Within HSE06, the magnesium indium selenide MgIn2Se4 (I-42m) (+1.6% biaxial strain in the (110) plane) is found to have a unit-cell parameter a of 5.851 angstrom, a lattice constant c of 12.13 angstrom, a mass per unit volume of 4.559 g cm⁻³, a mean nearest-neighbour distance of 2.603 angstrom, a shortest Mg nearest-neighbour distance of 2.600 angstrom and a largest Mg–ligand distance in the first coordination shell of 2.604 angstrom. Al5Ga2P4As3 (R3m) was studied in PET-MAD-S 1.6 (machine-learned potential), where its E_form equals -0.62 eV per atom. GaAuSSe (I212121) was studied in WC, where its E_form equals -0.31 eV per atom. zinc-blende GaN (F-43m) (+1% biaxial strain in the (110) plane) was studied in optB88-vdW, where its volume equals 11.9 A^3/atom. When unstrained GaN (P63mc) is measured, the volume is 11.52 Å³/atom (diffraction). Within N12, ScWB2 (Amm2) is found to have an E_form of -0.68 eV per atom. Within PET-OMAD-S (machine-learned potential), the Cu-Ga compound Cu2Ga (P-3m1) is found to have an E_form of -0.10 eV per atom. Ru2YSiP (I4mm) (on the lattice of YFe2SiP) was studied in PBEsol, where its lowest q = 0 optical phonon frequency ν_opt (minus sign if imaginary) equals 181.2 1/cm. Within MACE-MPA-0 (machine-learned potential), the Mn-Ga-In compound MnGa2In6 (P-62m) (remark: doubtful: it relaxed to a cell whose proportions differ from the given one's by over 8%) is found to have an E_form of 0.08 eV per atom.